Calculated properties

Within LDA, SnGeS₄ (I4̄) (+1.5% biaxial strain parallel to (100)) is found to have an atomic volume of 24.0 Å3/atom.
B19 PdTi (Pmma) was studied in HSE06, where its atomic volume equals 15.4 Å3/atom. When PdTi (Pm-3m) is measured, the volume is 16.08 Å³/atom (diffraction).
Within PET-OMat-S (machine-learned potential), Y2PdAg (P4/mmm) (-1% biaxial strain in the (110) plane) is found to have an atomic volume of 22.7 Å3/atom.
Within PBEsol, InCuAgHf (F4̄3m) is found to have an atomic volume of 17.2 Å3/atom.